{"compound": "NaCaAt3", "space_group": "P63/mmc", "method": "DFT-PBEsol", "remark": "without LO-TO splitting", "highest zone-center phonon [cm⁻¹]": 232}
{"compound": "ZnHgTi2O6", "space_group": "R3", "system": "+2.4% uniaxial strain along [0001]", "method": "DFT (r2SCAN)", "remark": "without LO-TO splitting", "highest zone-center phonon [cm⁻¹]": 693}
{"compound": "AsN2F5", "space_group": "Immm", "method": "r2SCAN+D3(BJ)", "remark": "without LO-TO splitting", "highest zone-center phonon [cm⁻¹]": 2419}
{"compound": "CoMoF6", "space_group": "R-3", "method": "hybrid DFT (HSE06)", "remark": "not the ground state; without LO-TO splitting", "highest zone-center phonon [cm⁻¹]": 660}
{"compound": "Zr2AlIn", "space_group": "Pmmm", "method": "HISS", "remark": "without LO-TO splitting", "highest zone-center phonon [cm⁻¹]": 265}
{"compound": "Mg4SiGeO8", "space_group": "F-43m", "method": "rigid-ion Morse (force field)", "remark": "without LO-TO splitting", "highest zone-center phonon [cm⁻¹]": 895}
{"compound": "Ba2AlSbO6", "space_group": "Fm-3m", "method": "hybrid DFT (HSE06)", "remark": "without LO-TO splitting", "highest zone-center phonon [cm⁻¹]": 741}
{"compound": "V3W5", "space_group": "P4/mmm", "method": "MACE-MPA-0 (machine-learned potential)", "remark": "without LO-TO splitting", "highest zone-center phonon [cm⁻¹]": 293}
{"compound": "3R-CuInO2", "system": "under uniaxial strain of +0.75% in the [11-20] direction", "observed": "unstrained CuInO2 (3-layer polytype, R-3m): highest zone-centre phonon 678 cm⁻¹ (powder, Raman)", "method": "DFT (r2SCAN)", "remark": "without LO-TO splitting", "highest zone-center phonon [cm⁻¹]": 670}
{"compound": "α-PbO2-type GeO2", "space_group": "Pbcn", "system": "shear strain of +3.6% between the [001] and [010] directions", "observed": "unstrained GeO2 (rutile-type, P42/mnm): highest zone-centre phonon 873 cm⁻¹ (300 K, micro-Raman spectroscopy)", "method": "hybrid DFT (HSE06)", "remark": "without LO-TO splitting", "highest zone-center phonon [cm⁻¹]": 838}
{"compound": "VIrPb", "space_group": "F-43m", "method": "DFT (r2SCAN)", "remark": "without LO-TO splitting", "highest zone-center phonon [cm⁻¹]": 176}
{"compound": "Cu2TiSnO6", "space_group": "Pmm2", "method": "HSE06+D3(BJ)", "remark": "not the ground state; without LO-TO splitting", "highest zone-center phonon [cm⁻¹]": 798}
{"compound": "NbPt3", "space_group": "Pm-3m", "system": "+1% biaxial strain in (001), no Poisson relaxation", "method": "BEEF-vdW", "remark": "without LO-TO splitting", "highest zone-center phonon [cm⁻¹]": 148}
{"compound": "Ag2HgGeS2TeSe", "space_group": "P1", "system": "on the lattice of Ag2HgSnS2TeSe", "method": "DFT-PBEsol", "remark": "without LO-TO splitting", "highest zone-center phonon [cm⁻¹]": 318}
{"compound": "YPd2Al", "space_group": "P63/mmc", "method": "hybrid DFT (HSE06)", "remark": "without LO-TO splitting", "highest zone-center phonon [cm⁻¹]": 281}
{"compound": "Ca2LaTaO6", "space_group": "R-3", "system": "under 20 GPa pressure", "method": "DFT (r2SCAN)", "remark": "without LO-TO splitting", "highest zone-center phonon [cm⁻¹]": 862}
{"compound": "TiCuB", "space_group": "Cmcm", "method": "DFT-PBEsol", "remark": "without LO-TO splitting", "highest zone-center phonon [cm⁻¹]": 875}
{"compound": "LuVN2", "space_group": "P63/mmc", "method": "hybrid DFT (HSE06)", "remark": "without LO-TO splitting", "highest zone-center phonon [cm⁻¹]": 738}
{"compound": "VRuPtAu", "space_group": "Pmmm", "system": "(100) in-plane biaxial strain of +3%", "method": "DFT-PBEsol", "remark": "without LO-TO splitting", "highest zone-center phonon [cm⁻¹]": 214}
{"compound": "1T-VSe2", "system": "(0001) in-plane biaxial strain of -1.6%", "method": "r2SCAN+D3(BJ)", "remark": "without LO-TO splitting", "highest zone-center phonon [cm⁻¹]": 329}
{"compound": "Ni4BP", "space_group": "P4/mmm", "method": "SevenNet-l3i5 (machine-learned potential)", "remark": "without LO-TO splitting", "highest zone-center phonon [cm⁻¹]": 476}
{"compound": "Co3Ga2Ge2", "space_group": "Immm", "method": "DFT (r2SCAN)", "remark": "without LO-TO splitting", "highest zone-center phonon [cm⁻¹]": 292}
{"compound": "black orthorhombic CsPbI3", "system": "under uniaxial strain of -2.4% in the [100] direction", "method": "DFT-PBEsol", "remark": "without LO-TO splitting", "highest zone-center phonon [cm⁻¹]": 116}
{"compound": "ScNiGa", "space_group": "P63/mmc", "method": "PET-OMat-S (machine-learned potential)", "remark": "without LO-TO splitting", "highest zone-center phonon [cm⁻¹]": 274}
{"compound": "Zn2SnSiP4", "space_group": "I-4", "method": "DFT (r2SCAN)", "remark": "without LO-TO splitting", "highest zone-center phonon [cm⁻¹]": 458}
{"compound": "Cu3Ga", "space_group": "Pm-3m", "method": "DFT-PBEsol", "remark": "without LO-TO splitting", "highest zone-center phonon [cm⁻¹]": 235}
{"compound": "moncheite (PtTe2)", "system": "under uniaxial strain of +0.5% in the [11-20] direction", "method": "DFT (LDA)", "remark": "without LO-TO splitting", "highest zone-center phonon [cm⁻¹]": 172}
{"compound": "beta-PtO2", "space_group": "Pnnm", "system": "under uniaxial strain of -1.5% in the [001] direction", "observed": "unstrained PtO2 (α, P-3m1): highest zone-centre phonon 560 cm⁻¹ (Eg, highest of Raman-active modes only, Raman scattering)", "method": "PET-OMAD-S+D3(BJ) (machine-learned potential)", "remark": "without LO-TO splitting", "highest zone-center phonon [cm⁻¹]": 702}
{"compound": "Y6Co4NiPd", "space_group": "I4/mmm", "system": "under uniaxial strain of -2.4% in the [100] direction", "method": "DFT-PBEsol", "remark": "without LO-TO splitting", "highest zone-center phonon [cm⁻¹]": 200}
{"compound": "Sc3Bi2Se", "space_group": "Immm", "method": "PET-OMAD-S (machine-learned potential)", "remark": "without LO-TO splitting", "highest zone-center phonon [cm⁻¹]": 226}
{"compound": "Zr3SiSe", "space_group": "Cmcm", "method": "hybrid DFT (HSE06)", "remark": "without LO-TO splitting", "highest zone-center phonon [cm⁻¹]": 359}
{"compound": "Cs2AuI", "space_group": "R3m", "method": "DFT (r2SCAN)", "remark": "without LO-TO splitting", "highest zone-center phonon [cm⁻¹]": 68}